calcium tungsten oxide (CaWO4) [F-43m] by HSE06 → volume 32.6 Å³/atom; vs measured: CaWO4 (I41/a): volume = 13.02 Å³/atom (298 K, diffraction)
EuMo2Al4 [I4/mmm] by r²SCAN → density 6.09 g/cc, formation energy with respect to competing phases 69 meV/atom, atomisation energy per atom 4.27 eV per atom, density of states at the Fermi level 0.65 per eV per atom
promethium sulfide (Pm2S) [P-3m1] by r2SCAN+rVV10 → ΔHf -1.52 eV per atom
LaThAl2 [Pmmn] by r²SCAN → ΔHf -0.38 eV per atom
TaKTeO6 [Imma] by r2SCANh → net magnetization 0.00 μB per atom
manganese nickel copper hydride (MnNi6CuH2) [Fm-3m] by r²SCAN → density 8.53 g/cc, formation energy with respect to competing phases 44 meV/atom, atomisation energy per atom 4.01 eV per atom, density of states at the Fermi level 0.77 per eV per atom
NaCaSiO4H [P21] by r²SCAN → density 2.80 g/cc, formation energy with respect to competing phases -9 meV/atom, atomisation energy per atom 5.32 eV per atom
Hg2AgXe2I5 [Cm] by r2SCAN+D4 → volume 46.1 Å³/atom
TcRb2OF4 [P4/mmm] by r²SCAN → ΔHf -2.61 eV per atom
ordered Hf0.5Zr0.5NbTe [P4mm] by PBE → density 8.08 g/cc, formation energy with respect to competing phases 51 meV/atom, atomisation energy per atom 5.72 eV per atom, density of states at the Fermi level 0.81 per eV per atom
Ti2Ta3Pt3 [P63/mcm] by r²SCAN → ΔHf -0.59 eV per atom
Mg3B2N4 [P2/c] by HSE06 → calculated energy band gap 3.90 eV
CrRhPt2 intermetallic [P3121] by r²SCAN → volume 14.3 Å³/atom
YGdI5Br [P1] by r2SCAN+rVV10 → calculated energy band gap 2.11 eV
nickel manganese fluoride (NiMnF4) [P2/c], element: Ni by r2SCAN+U+V (U and V by linear response) → maximum local magnetic moment (r2SCAN+U+V) 4.26 μB
orthorhombic GeS [Pnma] by HSE06 → calculated energy band gap 1.76 eV; vs measured: band gap = 1.69 eV (orthorhombic layered, 80 K, optical absorption)
LiBC2O6 [C2] by r2SCAN+D4 → volume 9.0 Å³/atom
rubidium vanadium oxide (Rb2V4O9) [C2] by r²SCAN → volume 15.9 Å³/atom
RbKPd intermetallic [F-43m] by r²SCAN → density 3.08 g/cc, formation energy with respect to competing phases 129 meV/atom, atomisation energy per atom 1.79 eV per atom
bismuth manganese oxide (BiMnO3) [R3c] by r²SCAN → largest site-resolved magnetic moment 3.42 μB, Js 0.76 T, magnitude of the spin polarisation of the Fermi-level density of states 100 %, ferromagnetic stabilization energy relative to the lowest competing magnetic order 58 meV per magnetic atom; vs measured: BiMnO3 (monoclinic perovskite, C2): ordered moment = 3.2 μB (for Mn, 20 K, neutron powder diffraction); BiMnO3 (phase not stated): saturation moment per atom = 0.72 μB (polycrystal, bulk)
Cs3CrF5 [P4/mmm] by r2SCAN+U → density 3.95 g/cc, formation energy with respect to competing phases 153 meV/atom
beryllium indium aluminum telluride (BeInAlTe4) [I-4] by HSEsol → net magnetization 0.00 μB per atom
Sc2Cu2In intermetallic [P4/mbm] by r²SCAN → ΔHf -0.42 eV per atom
vanadium rhodium arsenide (VRhAs) [Pnma] by r²SCAN → net magnetization 0.00 μB per atom
Ba3Sn3O10H2 [Pm] by r2SCAN+rVV10 → ΔHf -2.24 eV per atom
Mg2Ni3O5 [R-3m] by r²SCAN → shear modulus G 114.8 GPa, Young's modulus of elasticity 288 GPa
GdBrCl [P-3m1] by r2SCAN+rVV10 → ΔHf -2.19 eV per atom
SrVN2 [P4/nmm] by r²SCAN → net magnetization 0.00 μB per atom
CaY intermetallic [Pm-3m] by PBE → volume 35.8 Å³/atom
lithium gold chloride (LiAuCl2) [P2/c] by r²SCAN → volume 21.1 Å³/atom
GaGeTe [P-3m1] by HSE06 → calculated smallest valence-to-conduction band separation at the same k-point 0.89 eV
thallium mercury fluoride (Tl2HgF4) [Cmmm] by r2SCAN+rVV10 → shear modulus G 9 GPa, Young's modulus of elasticity 24 GPa